GW (G0W0 from r2SCAN) predicts that chalcopyrite copper indium telluride has a calculated least direct gap of 0.96 eV, a calculated band gap with spin-orbit coupling of 0.78 eV and a calculated least direct gap with spin-orbit coupling of 0.78 eV. In the lab, it shows a band gap of 1.06 eV.

HSE06 predicts that Mn3CrP6Te2O24 (space group P1) has a calculated least direct gap of 2.63 eV and a calculated band gap with spin-orbit coupling of 2.63 eV.

HSE06 gives CrV₂O₆ (chromium vanadium oxide) (space group P1̄, No. 2) a calculated least direct gap of 2.57 eV.

HSE06 gives KCa2CeBr8 (space group P2/m) a calculated least direct gap of 4.83 eV.

GW (G0W0 from r2SCAN) predicts that tetragonal double perovskite strontium zinc tungstate has a calculated least direct gap of 5.07 eV, a quasiparticle weight at valence top of 0.76, a quasiparticle weight at conduction bottom of 0.80, a calculated band gap with spin-orbit coupling of 5.03 eV and a calculated least direct gap with spin-orbit coupling of 5.04 eV.

GW (G0W0 from r2SCAN) predicts that AgGaTeSe (space group I2₁2₁2₁, No. 24) has a calculated least direct gap of 1.52 eV, a calculated band gap with spin-orbit coupling of 1.40 eV and a calculated least direct gap with spin-orbit coupling of 1.40 eV.

GW (G0W0 from r2SCAN) predicts that CeHf₃O₈ (cerium hafnium oxide) (space group P1, No. 1) has a calculated least direct gap of 3.83 eV, a quasiparticle weight at valence top of 0.75, a quasiparticle weight at conduction bottom of 0.59, a calculated band gap with spin-orbit coupling of 3.68 eV and a calculated least direct gap with spin-orbit coupling of 3.70 eV.

G0W0 from HSE06 predicts that chalcostibite CuSbS2 (space group Pnma) (on the r2SCAN+rVV10 structure) has a calculated least direct gap of 1.82 eV. Experimentally, it has a smallest direct gap of 1.45 eV (powder, diffuse reflectance).

GW (G0W0 from r2SCAN) predicts that cadmium germanium nitride (space group I4̄2d, No. 122) has a calculated least direct gap of 2.17 eV, a calculated band gap with spin-orbit coupling of 2.17 eV and a calculated least direct gap with spin-orbit coupling of 2.17 eV.

G0W0 from HSE06 gives CsCuZrS₃ (cesium copper zirconium sulfide) (space group Cmcm, No. 63) (structure relaxed at the r²SCAN level) a calculated least direct gap of 1.91 eV. In experiments on it, the band gap is 1.42 eV (diffuse reflectance).

r2SCAN+rVV10 predicts that C₆H₃ClN₃S₂Se₂ (space group P2₁2₁2₁, No. 19) has a calculated least direct gap of 0.48 eV.

B3LYP gives spinel ZnFe2O4 (space group Fd-3m) a calculated least direct gap of 2.81 eV. Experiment gives it a smallest direct gap of 2.33 eV (spinel, ceramic, optical, partially inverted spinel, diffuse reflectance).